First-principles data

Hf2SnPtSe8 (P2/m), -2.4% uniaxial strain along [100]; r2SCAN+D3(BJ); lattice constant a: 6.310 Å; unit-cell parameter b: 3.771 Å; c: 12.41 Å; ρ_calc: 7.329 g/cc; ⟨dNN⟩: 2.619 Å; shortest bond length from Se to its first coordination sphere: 2.544 Å
Hf3Ba4O10 (I4/mmm, tetragonal); HSE; lattice constant a: 4.174 Å; c: 30.11 Å; ρ_calc: 7.880 g/cc; ⟨dNN⟩: 2.250 Å; shortest bond length from O to its first coordination sphere: 2.072 Å; longest O–neighbour distance in the first coordination sphere: 2.114 Å
Au2AgZn (P4/mmm), at 3 GPa; r²SCAN; lattice constant a: 2.994 Å; ρ_calc: 14.58 g/cc; ⟨dNN⟩: 2.730 Å; shortest bond length from Ag to its first coordination sphere: 2.888 Å; volumetric strain: -2.148 %
SnSi4Ge2C (Pm); r²SCAN; lattice constant a: 6.211 Å; unit-cell parameter b: 3.780 Å; c: 6.643 Å; ρ_calc: 4.135 g/cc; ⟨dNN⟩: 2.183 Å; interaxial angle β in the conventional cell: 90.14 °
Ca2YSe3 (C2/m); r²SCAN; lattice constant a: 7.147 Å; unit-cell parameter b: 4.127 Å; c: 10.23 Å; ρ_calc: 4.469 g/cc; ⟨dNN⟩: 2.920 Å; average distance from Y to its 6 nearest neighbors: 2.908 Å
NaCl-type indium(II) telluride, -2.4% biaxial strain in the (111) plane; r²SCAN; lattice constant a: 6.182 Å; ρ_calc: 6.825 g/cc; ⟨dNN⟩: 3.091 Å; shortest bond length from In to its first coordination sphere: 3.091 Å; longest In–neighbour distance in the first coordination sphere: 3.091 Å; lattice strain perpendicular to the (111) planes: 2.474 %; vs measured: unstrained InTe (Fm-3m): a = 6.177 Å (298 K); unstrained InTe (tetragonal, I4/mcm): density 6.29 g/cm³
Ga2NAs (P3m1, trigonal), +0.5% biaxial strain in the (11-20) plane; r²SCAN; lattice constant a: 3.606 Å; c: 11.95 Å; ρ_calc: 5.669 g/cc; ⟨dNN⟩: 2.114 Å; shortest bond length from N to its first coordination sphere: 1.943 Å; longest N–neighbour distance in the first coordination sphere: 2.154 Å
VLiMgO4 (Cmcm, orthorhombic); HSE; lattice constant a: 5.629 Å; unit-cell parameter b: 8.569 Å; c: 6.215 Å; ρ_calc: 3.239 g/cc; ⟨dNN⟩: 1.783 Å; shortest bond length from V to its first coordination sphere: 1.666 Å; vs measured: a = 5.628, b = 8.612, c = 6.238 Å (293 K, diffraction, on the paper's own axes)
Hg3CdS2Te2 (Amm2, orthorhombic); r²SCAN; lattice constant a: 4.430 Å; unit-cell parameter b: 8.852 Å; c: 12.43 Å; ρ_calc: 7.044 g/cc; ⟨dNN⟩: 2.651 Å
Hg3Se2Te (Imm2, orthorhombic); r²SCAN; lattice constant a: 4.474 Å; unit-cell parameter b: 13.41 Å; c: 6.292 Å; ρ_calc: 7.806 g/cc; ⟨dNN⟩: 2.705 Å
SnTiS4 (P-3m1, trigonal); r2SCAN+D3(BJ); lattice constant a: 3.544 Å; c: 11.64 Å; ρ_calc: 3.868 g/cc; ⟨dNN⟩: 2.494 Å; shortest bond length from S to its first coordination sphere: 2.451 Å; longest S–neighbour distance in the first coordination sphere: 2.538 Å
Ga5P4Sb (R3m), at 1.5 GPa; r²SCAN; lattice constant a: 3.924 Å; c: 48.22 Å; ρ_calc: 4.604 g/cc; ⟨dNN⟩: 2.367 Å; shortest bond length from P to its first coordination sphere: 2.328 Å; longest P–neighbour distance in the first coordination sphere: 2.385 Å
beta-CuPd; r²SCAN; lattice constant a: 2.984 Å; ρ_calc: 10.63 g/cc; ⟨dNN⟩: 2.584 Å; average distance from Pd to its 8 nearest neighbors: 2.584 Å; vs measured: a = 2.99 Å (CsCl type)
InSb2Te (P-1, triclinic), -1.5% biaxial strain in the (010) plane; GGA-PBEsol; lattice constant a: 4.225 Å; unit-cell parameter b: 6.859 Å; c: 8.870 Å; ρ_calc: 7.018 g/cc; ⟨dNN⟩: 2.929 Å; shortest bond length from Sb to its first coordination sphere: 2.911 Å
L10 FePt (P4/mmm), at 12 GPa; r²SCAN; lattice constant a: 2.686 Å; c: 3.672 Å; ρ_calc: 15.72 g/cc; ⟨dNN⟩: 2.642 Å; shortest bond length from Fe to its first coordination sphere: 2.642 Å; longest Fe–neighbour distance in the first coordination sphere: 2.686 Å; vs measured: FePt (P4/mmm) at ambient pressure: a = 2.722, c = 3.7 Å; FePt (tetraferroplatinum, tetragonal, P4/mmm) at ambient pressure: density 15.16 g/cm³
Sr4GeTeI2 (P2/m, monoclinic), +3% uniaxial strain along [100]; r²SCAN; lattice constant a: 8.553 Å; unit-cell parameter b: 4.716 Å; c: 8.345 Å; ρ_calc: 4.226 g/cc; ⟨dNN⟩: 3.233 Å; shortest bond length from I to its first coordination sphere: 3.505 Å